DFT results

* Ca6Ni2Cu (Immm): r²SCAN average volume per atom 27.6 Å3/atom
* Ce2CuSbS5 (Ima2, no. 46): r²SCAN average volume per atom 21.2 Å3/atom [experiment: volume = 21.00 Å³/atom (200 K, diffraction)]